crystal & space group & system & functional & remark & computed E$_{g}$ [eV] & experiment \\
\hline
BiNbO$_{6}$Pb$_{2}$ & Amm2, no. 38 & in the unit cell of Ba$_{2}$BiNbO$_{6}$ & r2SCAN & - & 1.8 & - \\
Bi$_{3}$GaIn$_{2}$ & C222, no. 21 & (100) biaxial strain, ε = -1.6% & PBEsol & - & 0.0 & - \\
NbS$_{3}$SeW & - & 2D sheet, uniaxially strained in-plane by +0.75%, normal to a shortest lattice vector & LDA & - & 0.0 & - \\
S$_{2}$Sn & Fd-3m, no. 227 & - & r2SCAN & - & 1.4 & S2Sn (CdI2 type, P-3m1): band gap 2.21 eV (single crystal, 300 K, indirect, allowed transitions, optical absorption) \\
Al$_{2}$InN$_{4}$Sc & P2/m, no. 10 & - & PBEsol & - & 1.8 & - \\
GaIn$_{3}$Se$_{3}$Te & Cm, no. 8 & ε_[001] = +2%, uniaxial & LDA & doubtful: the gap is so narrow that the bands may be crossed or inverted & 0.1 & - \\
BiI$_{3}$ & - & 2D sheet & PBE & - & 2.6 & - \\
AlInO$_{3}$ & R3m, no. 160 & in the unit cell of GaAlO$_{3}$ & HSE06 & - & 5.0 & - \\
Sn2CaBaO6 & P4/mmm & - & HSE06+D3(BJ) & - & 2.5 & - \\
Ca$_{2}$NbO$_{6}$Sc & P4/mmm, no. 123 & - & r2SCAN+rVV10 & - & 1.7 & - \\
Hf$_{3}$S$_{8}$Sn & P-3m1, no. 164 & - & rev-vdW-DF2 & - & 0.9 & - \\
Ge$_{2}$O$_{8}$SiSn & Pmmm, no. 47 & ε_[010] = +1%, uniaxial & HSE06@PBE & - & 2.9 & - \\
Hf4ZrSe10 & P-3m1 & +2.4% biaxial strain in the (0001) plane, other dimensions held & HSE06@PBE & - & 1.1 & - \\
C$_{8}$PbSi$_{7}$ & P3m1, no. 156 & - & HSE06@PBE & - & 0.9 & - \\
ordered CsCl$_{0.5}$Br$_{0.5}$ & P4/mmm, no. 123 & - & PBEsol & - & 4.6 & - \\
AlB$_{3}$N$_{2}$P$_{2}$ & P3m1, no. 156 & - & HSE06@PBE & - & 1.8 & - \\
CdLi & Pm-3m, no. 221 & - & PBE & - & 0.0 & - \\
MoS$_{4}$Ti & P-6m2, no. 187 & ε_[1-100] = +1.5%, uniaxial & LDA & - & 0.0 & - \\
Ga$_{2}$HgS$_{4}$ & I-4, no. 82 & in the unit cell of HgGa$_{2}$Se$_{4}$ & r2SCAN+rVV10 & - & 1.7 & unstrained Ga2HgS4 (thiogallate, I-4): band gap 2.79 eV (300 K, indirect, optical) \\
CaCdGeP$_{2}$ & P6$_{3}$mc, no. 186 & ε_[11-20] = -1%, uniaxial & LDA & - & 0.0 & - \\
cubic perovskite AlO$_{3}$Y & Pm-3m, no. 221 & - & HSE06@PBE & - & 4.7 & - \\
As$_{2}$Ga$_{3}$P & Cm, no. 8 & ε = +2% along [010], all other strain components zero & PBEsol & - & 0.3 & - \\
W3MoS8 & Imm2 & - & HSE06 & - & 1.4 & Mo0.25W0.75S2 (alloy, P63/mmc): optical gap 1.9 eV (1 layer, reflectance contrast at room temperature) \\
O$_{3}$SrTi & Amm2, no. 38 & at a pressure of 4.5 GPa & HSEsol & - & 3.3 & O3SrTi (Pm-3m) at ambient pressure: band gap 3.2 eV (298 K) \\
Mg2PbP2 & P-4m2 & - & HSE06 & - & 0.0 & - \\
Li$_{2}$NbO$_{6}$Ta & R3, no. 146 & ε_[0001] = -1%, uniaxial & optB88-vdW & - & 3.4 & - \\
BaO$_{6}$PbZr$_{2}$ & Pmm2, no. 25 & - & rVV10 & - & 3.3 & - \\
CdMnTe$_{2}$ & R3m, no. 160 & - & rSCAN & not the ground state & 1.0 & CdMnTe2 (alloy, F-43m): band gap 2.2 eV (293 K, optical absorption edge) \\
O$_{4}$SiTi & P6$_{3}$mc, no. 186 & - & r2SCANh & - & 5.4 & - \\
Y2InAl2N5 & R3m & - & LDA & - & 0.6 & - \\
AlAs$_{2}$B & I2$_{1}$2$_{1}$2$_{1}$, no. 24 & ε_[001] = -1%, uniaxial & r2SCAN & - & 1.1 & - \\
ordered PbSe$_{0.25}$Te$_{0.75}$ & R-3m, no. 166 & - & HSE06 & - & 1.1 & - \\